First-principles data

## delafossite AgAlO<sub>2</sub> (R-3m)
DSH results
computed widest gap near the Fermi level: 3.276 eV
computed gap between filled and empty levels: 3.276 eV
experimental value: band gap = 3.2 eV (3-layer polytype, powder, diffuse reflectance)

## InGa4Al2P7 (R3m)
N12 results
computed widest gap near the Fermi level: 1.528 eV
computed gap between filled and empty levels: 1.528 eV

## GaO<sub>3</sub>Y (C2/c)
DSH results
computed widest gap near the Fermi level: 6.601 eV
computed gap between filled and empty levels: 6.601 eV

## rocksaline MgMoN<sub>2</sub>, Ge dopant on a Mo site, 5.56% Ge doping
PBEsol results
computed widest gap near the Fermi level: 0.792 eV
computed gap between filled and empty levels: 0.000 eV

## F<sub>5</sub>GaHf (C2/c), Nb dopant on a Hf site, 1 out of 4
HSE06 results
remark: doubtful
computed widest gap near the Fermi level: 2.828 eV

## trirutile NiO<sub>6</sub>Ta<sub>2</sub>, Sn dopant on a Ta site, 1 out of 8
PBEsol results
remark: doubtful: the moment doesn't fit the electron count, so bands are partly filled on this k-mesh
computed widest gap near the Fermi level: 0.405 eV
computed gap between filled and empty levels: 0.000 eV

## CsKMgPb (Ama2)
evGW0@r²SCAN results
computed widest gap near the Fermi level: 0.292 eV
computed gap between filled and empty levels: 0.292 eV

## Ba3Tm2O5Cl2 (I4/mmm), Br substituting for Cl, 1 in 4
HSE06 results
remark: doubtful
computed widest gap near the Fermi level: 5.033 eV

## O<sub>6</sub>Ra<sub>2</sub>SnZr (Fm-3m), K dopant on a Ra site, 1 out of 8
HSE06 results
computed widest gap near the Fermi level: 4.844 eV
largest spin moment on one atom: 0.043 μB

## S<sub>2</sub>Zr (P6<sub>3</sub>mc), As dopant on a S site (site 1 of 2), 1 out of 16
r²SCAN+D3(BJ) results
remark: doubtful: the moment doesn't fit the electron count, so bands are partly filled on this k-mesh
computed widest gap near the Fermi level: 0.590 eV
computed gap between filled and empty levels: 0.000 eV
experimental value: undoped S2Zr (1T, P-3m1): band gap = 1.68 eV

## wolframite-type InO<sub>4</sub>V, Ni dopant on a vanadium site, 1 out of 4
HSE06 results
computed widest gap near the Fermi level: 1.337 eV
computed gap between filled and empty levels: 0.510 eV
net spin moment of the cell: 1 μB
largest spin moment on one atom: 0.385 μB

## AgAlS<sub>2</sub> (P3m1)
optB88-vdW results
computed widest gap near the Fermi level: 1.832 eV
computed gap between filled and empty levels: 1.832 eV
experimental value: AgAlS2 (chalcopyrite, I-42d): band gap = 3.13 eV

## InLaOSe<sub>2</sub> (Aem2)
r²SCAN+D3(BJ) results
computed widest gap near the Fermi level: 1.219 eV
computed gap between filled and empty levels: 1.219 eV

## Pb<sub>4</sub>S<sub>3</sub>Se (P2/m)
HSE06 results
computed widest gap near the Fermi level: 0.733 eV
computed gap between filled and empty levels: 0.733 eV

## HfO<sub>2</sub> (P4<sub>2</sub>/nmc), Fe dopant on a Hf site, 25% Fe doping
MVS results
remark: doubtful
computed widest gap near the Fermi level: 1.498 eV
experimental value: HfO2 (phase not stated): band gap = 6.0 eV (gate oxide)

## Mg4Cd4Se5Te3 (Pm), In substituting for Mg (site 2 of 4), 1 in 8
PBEsol results
computed widest gap near the Fermi level: 0.491 eV
computed gap between filled and empty levels: 0.000 eV